Simulation summary

| Formula | Symmetry | Case | Method | Remark | Result | observed |
|---|---|---|---|---|---|---|
| AuCu4 | I4/m | - | DFT-PBEsol | without LO-TO splitting | top zone-centre optical mode 216 1/cm | - |
| Pd3Cu2Au3 intermetallic | Amm2, no. 38 | - | DFT-PBEsol | - | formation energy from the elements -0.09 eV atom⁻¹ | - |
| BiSbAs2 | Pm, no. 6 | neutral antimony on the bismuth site, 32 atoms per supercell | DFT-PBEsol | - | electronic DOS in a window of about ±0.4 eV centered on the Fermi energy 0.180 states/eV per atom | - |
| Pd3Al | I4/mcm | neutral Al vacancy, 32-atom cell, Al-rich | DFT-HSE06 | doubtful: it includes the strain energy of another functional's geometry | energy of formation 4.12 eV | - |
| InNbO4 (indium niobium oxide) | P2/c, no. 13 | (001) surface plane, d_slab = 7.7 Å | optB86b-vdW | - | ionization potential (IP) 6.74 eV | - |
| LaOAt | P4/nmm, no. 129 | 2D form, 2-layer | rev-vdW-DF2 | - | CBM depth below vacuum 3.13 eV | - |
| Sn2Pb3Se2Te3 | R3m, no. 160 | (11-20) surface plane, d_slab = 6.6 Å | HSEsol | - | ionization potential (IP) 4.80 eV | - |
| Sn2Pb2Te3S | P4/mmm, no. 123 | - | DFT-PBEsol | - | cell volume per atom 30.6 A^3/atom | - |
| SrAl4O7 | C2/c | Ta substituting for Al (site 2 of 2), 1 in 8 | revM06 | - | calculated widest band gap in the vicinity of the Fermi level 3.876 eV; calculated HOMO-LUMO gap 3.708 eV | SrAl4O7 (C2/c): optical gap = 5.11 eV (powder, doped with 15% Dy3+, combustion synthesis, UV absorption) |
| Co5NiCu intermetallic | R3m, no. 160 | (11-20) surface plane, d_slab = 4.9 Å | DFT-r2SCAN | - | net magnetization 1.47 μB per atom | - |
| NbAuAl intermetallic | P-6m2, no. 187 | (11-20) surface plane, d_slab = 10.9 Å | DFT-r2SCAN | doubtful: the smearing may have much effect on the result | work function φ 4.63 eV | - |
| KPrS2 (potassium praseodymium sulfide) | R-3m, no. 166 | (11-20) surface plane, d_slab = 4.1 Å | DFT-PBEsol | - | net magnetization 0.50 μB per atom | - |
| Co6BGe2 | P-62m, no. 189 | - | DFT-PBEsol | - | formation energy from the elements -0.20 eV atom⁻¹ | - |
| HfZrIr2W2 | Imm2 | - | DFT (LDA) | - | formation energy from the elements -0.47 eV atom⁻¹ | - |
| MoW3S2Se6 | P-6m2, no. 187 | neutral native molybdenum interstitial, 36 atoms per supercell | DFT-HSE06 | doubtful | total spin moment per cell 0.500 μ_B; maximum spin magnetic moment on a single atom 0.124 μ_B | - |
| LuHOSe | P21/m | (010) surface, 5.8 Å film | DFT-HSE06 | - | CBM depth below vacuum 2.17 eV | - |
| MgHfPt2Sb2 (magnesium hafnium platinum antimonide) | I-42d, no. 122 | - | DFT-HSE06 | doubtful: it includes the strain energy of another functional's geometry | formation energy from the elements -1.06 eV atom⁻¹ | - |
| CoCu6Al | Pmmm | - | DFT-r2SCAN | - | electronic DOS in a window of about ±0.4 eV centered on the Fermi energy 0.352 states/eV per atom; maximum spin magnetic moment on a single atom 1.884 μ_B | - |
| Ca4TeSF4 | Cmmm, no. 65 | - | DFT-r2SCAN | - | average distance between S and its 20 nearest neighbours 3.516 Å | - |
| Co2Pt | I4/mmm | - | BEEF-vdW | - | net magnetization 1.25 μB per atom | - |
| NbRhCuIn intermetallic | F-43m, no. 216 | (110) surface plane, d_slab = 6.7 Å | PET-OMat-S (machine-learned potential) | - | surface formation energy 1.53 J/m2 | - |
| Ir3PtAl4 intermetallic | P4/mmm, no. 123 | (110) surface plane, d_slab = 6.2 Å | DFT-r2SCAN | - | electronic DOS in a window of about ±0.2 eV centered on the Fermi energy 0.582 states/eV per atom | - |
| CaIrO3-type MgGeO3 | - | (110) surface plane, d_slab = 5.4 Å | DFT-HSE06 | - | average nearest-neighbor distance 1.831 Å; distance between the top and bottom atomic planes of the slab 4.535 Å; smallest interatomic separation 1.747 Å | - |
| TaSn2 intermetallic | P6_422, no. 181 | (0001) surface plane, d_slab = 7.4 Å | HSEsol+SOC | doubtful: it includes the strain energy of another functional's geometry | surface formation energy 1.55 J/m2 | - |
| Ba4SiGe | R-3m, no. 166 | neutral vacancy on the barium sublattice (next to 1 Ge and 3 Si), 24 atoms per supercell | r²SCAN50 | doubtful | total spin moment per cell 2 μ_B | - |
| Ba2Ca3Ag2 intermetallic | C2/m, no. 12 | - | DFT-PBEsol | - | cell volume per atom 36.2 A^3/atom | - |
| Fr3As (francium arsenide) | P6_3/mmc, no. 194 | (0001) surface plane, d_slab = 5.7 Å | r²SCAN+D3(BJ)+SOC | doubtful: it includes the strain energy of another functional's geometry | surface formation energy 0.21 J/m2 | - |
| Mg2Pd3As2 (magnesium palladium arsenide) | C2/m, no. 12 | (010) surface plane, d_slab = 9.2 Å | DFT-r2SCAN | - | electronic DOS in a window of about ±0.2 eV centered on the Fermi energy 0.426 states/eV per atom | - |
| CaAg2Ga2 intermetallic | P4/nmm, no. 129 | (100) surface plane, d_slab = 8.6 Å | DFT-PBEsol | - | average nearest-neighbor distance 2.687 Å; distance between the top and bottom atomic planes of the slab 6.801 Å; smallest interatomic separation 2.487 Å | - |
| BaHg2 intermetallic | Imma, no. 74 | gold dopant on a mercury site, substituted fraction x = 1/16 | r²SCAN+SOC | - | electronic DOS in a window of about ±0.4 eV centered on the Fermi energy 0.662 states/eV per atom | - |
| monoclinic NiMnLa2O6 | - | (010) surface plane, d_slab = 10.8 Å | BEEF-vdW | doubtful: it includes the strain energy of another functional's geometry | surface formation energy 1.19 J/m2 | - |
| Mg2PN3 | Cmc21 | Ga substituting for P, 1 in 6 | DFT-HSE06 | - | calculated widest band gap in the vicinity of the Fermi level 3.243 eV; total spin moment per cell 2 μ_B; maximum spin magnetic moment on a single atom 0.581 μ_B | undoped Mg2PN3 (Cmc21): band gap = 5.0 eV (powder, diffuse reflectance) |